{"formula": "BaSi2O5", "sg": "Pnma", "xc": "DFT-r2SCAN", "remark": "of the electrons alone, at long wavelengths", "refractive index": 1.62, "birefringence": 0.0281, "expt.": "refractive index 1.617 (sanbornite (β, orthorhombic), at 589 nm, single value for biaxial crystal)"}
{"formula": "spinel cadmium chromite", "sg": "Fd-3m", "xc": "revPBE+D3", "static permittivity": 12}
{"formula": "cesium chromate", "sg": "Pnma", "xc": "DFT-r2SCAN", "volume [Å³ per atom]": 21, "expt.": "volume 20.71 Å³/atom (diffraction)"}
{"formula": "C14 ScFe2", "sg": "P63/mmc", "xc": "B3LYP", "spin moment of Sc [μB]": 0.77, "spin moment of Fe [μB]": 2.81}